Calculated properties

Task: estimate the DFT-PBE result for O<sub>5</sub>SbTa (Pmc2<sub>1</sub>).
Answer: atomic volume 16.2 Å3/atom

Q: What does PET-OMat-S (machine-learned potential) give for CuInSn (I4mm)?
A: The lowest q = 0 optical phonon frequency ν<sub>opt</sub> (minus sign if imaginary) is 39.52 1/cm.

Task: estimate the PBE+D3(BJ) result for an atomically thin sheet of ordered Ge<sub>0.5</sub>Sn<sub>0.5</sub>SSe (+1.2% biaxial strain in its plane).
Answer: m<sub>e</sub>* 0.33 m₀

Q: What does DFT-PBEsol give for ordered Ba<sub>0.5</sub>Sr<sub>0.5</sub>TiO<sub>3</sub> (Amm2) (-3% uniaxial strain along [001])?
A: The lowest q = 0 optical phonon frequency ν<sub>opt</sub> (minus sign if imaginary) is -167.1 1/cm, the mean high-frequency relative permittivity is 6.547 and the directionally averaged long-wavelength refractive index is 2.559.
Measurements on Ba0.5Sr0.5TiO3 (alloy, Pm-3m) find an electronic permittivity of 5.37 (298 K, square of refractive index, film deposited at 0% OMR, refractive index squared). Measurements on Ba0.5Sr0.5TiO3 (alloy, cubic perovskite, Pm-3m) find a refractive index of 2.19 (at 850 nm, 298 K, average over 800-900 nm, polycrystalline PLD film on quartz, transmittance).

Q: What does PET-OMat-S (machine-learned potential) give for bct tin (I4/mmm)?
A: The atomic volume is 27.8 Å3/atom.
Experimentally, Sn (I4/mmm) has a volume of 29.51 Å³/atom (diffraction).

Q: What does DFT-r2SCAN give for ordered InSe<sub>0.75</sub>S<sub>0.25</sub> (P-3m1) (P-3m1 order with 17% unlike pairs)?
A: The m<sub>e</sub>* is 0.14 m₀.

Q: What does DFT-r2SCAN give for Bi<sub>2</sub>O<sub>6</sub>RuV (P4/mmm) (remark: doubtful)?
A: The electronic density of states near the Fermi level (within about 0.2 eV) is 0.494 states/eV per atom, the degree of spin polarisation around E<sub>F</sub> is 81.05 % and the maximum site-projected spin moment is 1.164 μ_B.

Task: estimate the DFT-PBEsol result for Zr2TaNbN4 (P-6m2) (+1.5% biaxial strain in the (11-20) plane).
Answer: electronic density of states near the Fermi level (within about 0.2 eV) 0.358 states/eV per atom, E<sub>strained</sub> − E<sub>unstrained</sub> 9.307 meV/atom and direction-averaged in-plane stress σ<sub>ip</sub> (positive for tension) 8.948 GPa

Task: estimate the DFT-PBEsol result for Co (Fd-3m).
Answer: atomic volume 11.1 Å3/atom
As measured, Co (Fm-3m) has a volume of 11.13 Å³/atom (291 K, diffraction).

Task: estimate the SevenNet-l3i5 (machine-learned potential) result for Mn<sub>2</sub>Te<sub>4</sub>Zn (Fd-3m) (-0.8% biaxial strain in the (110) plane).
Answer: E<sub>strained</sub> − E<sub>unstrained</sub> 0.939 meV/atom and direction-averaged in-plane stress σ<sub>ip</sub> (positive for tension) -0.683 GPa

Q: What does DFT-PBE give for Nb3TaN4 (Pm-3m)?
A: The atomic volume is 10.8 Å3/atom.

Q: What does HSE06@PBE give for Cd4Mg3ZnTe8 (I-4m2) (at 1.5 GPa)?
A: The calculated minimum direct energy gap is 2.151 eV.

Task: estimate the DFT-PBE result for Li2ZrWO6 (R3) (-3% biaxial strain in the (0001) plane).
Answer: out-of-plane strain normal to (0001) 1.986 %

Q: What does LAK give for Cd4S2SeTe (R3m) (+2% biaxial strain in the (0001) plane)?
A: The calculated minimum direct energy gap is 0.635 eV.

Task: estimate the HSE06@PBE result for ordered Sn<sub>0.25</sub>Ge<sub>0.25</sub>Si<sub>0.5</sub>O<sub>2</sub> (P2/m) (+2.4% biaxial strain in the (001) plane, other dimensions held).
Answer: calculated minimum direct energy gap 3.357 eV

Task: estimate the DFT-PBEsol result for Au<sub>8</sub>Mg<sub>3</sub>Pd (P-4m2).
Answer: volumetric mass density 13.08 g/cc, avg. NN distance r<sub>NN</sub> 2.770 Å, unit-cell parameter a 5.313 Å, c-axis lattice parameter 7.895 Å and mean first-shell distance at the Au site 2.827 Å

Q: What does HSE06@PBE give for 2H delafossite AlAuO<sub>2</sub> (-0.5% biaxial strain in the (0001) plane)?
A: The calculated minimum direct energy gap is 2.422 eV.

Task: estimate the DFT-PBEsol result for GeO<sub>6</sub>Sb<sub>2</sub> (P-31m).
Answer: atomic volume 13.1 Å3/atom

Task: estimate the DFT-r2SCAN result for AsCuPtS<sub>2</sub> (Cmc2<sub>1</sub>) (+1.2% uniaxial strain along [010]).
Answer: E<sub>strained</sub> − E<sub>unstrained</sub> 1.036 meV/atom and uniaxial tensile stress (negative in compression) 1.526 GPa

Q: What does HSE06@PBE give for GeO<sub>2</sub>Zn (P4mm)?
A: The calculated energy band gap is 1.65 eV.

Q: What does DFT-PBEsol give for Co<sub>2</sub>Cu<sub>2</sub>N (P4/mmm)?
A: The formation enthalpy is 0.33 eV per atom.

Task: estimate the DFT (LDA) result for Al<sub>2</sub>C<sub>4</sub>Nb<sub>3</sub>Ti<sub>3</sub> (P3m1) (+2% uniaxial strain along [11-20]).
Answer: calculated energy band gap 0.00 eV

Q: What does DFT-PBE give for Ga4P2AsSb (Pmm2) (+1% biaxial strain in the (100) plane)?
A: The longest P–neighbour distance in the first coordination sphere is 2.453 Å and the out-of-plane strain normal to (100) is -0.472 %.

Q: What does DFT-PBEsol give for PX-phase lead titanate (+2.25% biaxial strain in the (001) plane, other dimensions held)?
A: The avg. NN distance r<sub>NN</sub> is 1.920 Å, the shortest Ti–neighbor distance in the first coordination shell is 1.777 Å and the longest Ti–neighbour distance in the first coordination sphere is 1.954 Å.

Task: estimate the PET-OMAD-S (machine-learned potential) result for A15 V3Ge (Pm-3n).
Answer: atomic volume 13.0 Å3/atom
Experimentally, it has a volume of 13.69 Å³/atom (diffraction).

Q: What does Tersoff (force field) give for ordered Ge<sub>0.75</sub>Si<sub>0.25</sub> (P3m1) (-0.75% biaxial strain in the (0001) plane)?
A: The atomic volume is 21.7 Å3/atom.

Q: What does DFT-r2SCAN give for V3Sb2O8 (P21/c)?
A: The total magnetic moment per atom is 0.39 μ_B/atom.

Q: What does PBE+U give for Cd<sub>2</sub>FeNiO<sub>5</sub> (Ima2)?
A: The total magnetic moment per atom is 0.44 μ_B/atom.

Q: What does DFT-PBEsol give for magnesium silicon nitride (R-3m)?
A: The volumetric mass density is 3.960 g/cc, the avg. NN distance r<sub>NN</sub> is 1.985 Å, the unit-cell parameter a is 2.830 Å, the c-axis lattice parameter is 14.58 Å and the shortest Mg–X distance (X any atom) is 2.157 Å.
Measurements on it find a = 2.838, c = 14.558 Å (powder). Measurements on MgSiN2 (Pna21) find a density of 3140 kg/m³, or 3.14 g/cm³ (ceramic, 300 K).

Task: estimate the RPBE+D3 result for zinc-blende GaP (F-43m).
Answer: atomic volume 21.1 Å3/atom
Measurements on it find a volume of 20.24 Å³/atom (diffraction).

Task: estimate the AM05 result for HfO<sub>4</sub>Sn (Cmmm) (+1.6% biaxial strain in the (100) plane, other dimensions held).
Answer: hole conductivity effective mass (directional harmonic mean) 1.780 m₀, E<sub>strained</sub> − E<sub>unstrained</sub> 10.56 meV/atom and direction-averaged in-plane stress σ<sub>ip</sub> (positive for tension) 8.094 GPa

Task: estimate the DFT-PBEsol result for Li<sub>2</sub>NbO<sub>6</sub>P (R3) (remark: doubtful).
Answer: hole conductivity effective mass (directional harmonic mean) 2.886 m₀